tetragonal platinum dialuminide in I4/mmm, #139, -3% biaxial strain in the (001) plane | DFT (PBE) (remark: without LO-TO splitting) | maximum zone-center phonon frequency (no LO-TO splitting) 420 1/cm
rhombohedral Sc4In2AlN7 in R3m, #160, +1.5% uniaxial strain along [0001], other dimensions held | PET-OMat-S (machine-learned potential) | elastic strain energy 3.005 meV/atom | σ (uniaxial, tension positive) 5.553 GPa
monoclinic Sn3Sb in Pm, #6, on the lattice of Bi3Sb | DFT (PBE) (remark: doubtful) | Fermi velocity averaged over the Fermi surface 7.320 10⁵ m/s
magnesium monoxide | PBE0@PBE | calculated minimum direct band gap 6.915 eV; vs measured: band gap 7.8 eV
ferroelectric lithium metatantalate | HSE06@PBE | calculated bandgap 5.71 eV; vs measured: band gap 4.8 eV
eta-Zr4Ru2N, at 16 GPa | PET-OMat-S+D3(BJ) (machine-learned potential) | cell volume per atom 15.2 Å3/atom
trigonal Au3In2 in P-3m1, #164, +2.4% biaxial strain in the (0001) plane | DFT (PBE) | (0001) out-of-plane strain -1.563 %
spinel tritin tetranitride | DFT (PBE) | ΔEf 0.15 eV per atom
cubic Mn3ZnTe4 in P-43m, #215, on the lattice of ZnCd3Te4 | HSE06 hybrid DFT | magnetic moment per atom 1.88 Bohr magnetons per atom
hexagonal indium(II) telluride in P63/mmc, #194, +1.6% uniaxial strain along [11-20], other dimensions held | DFT-LDA | softest optical mode frequency at q = 0 (negative if unstable) 18.03 1/cm
monoclinic Li6Hf2O7 in C2/c, #15, +3% biaxial strain in the (001) plane | HSE06@PBE | calculated minimum direct band gap 5.835 eV
rhombohedral BiRuFe2O6 in R3, #146 | r2SCAN meta-GGA | density of states N(E) averaged over approximately EF ± 0.2 eV 0.469 states/eV per atom | spin polarization near the Fermi level -98.95 % | maximum local spin moment 3.892 μB
K2V3O8 in P4bm | PBE+U | maximum local spin moment 1.020 μB; vs measured: ordered moment 0.72 μB (single crystal, for V, 1.6 K, single-crystal neutron diffraction)
ε-FeSi in P213 | DFT-LDA | cell volume per atom 10.5 Å3/atom
monoclinic MgBeSe4 in P21/c, #14 | PET-OMAD-S (machine-learned potential) (remark: without LO-TO splitting) | maximum zone-center phonon frequency (no LO-TO splitting) 333 1/cm
cubic Co2RuAl in Fm-3m, #225 | PET-OMat-S (machine-learned potential) | cell volume per atom 12.5 Å3/atom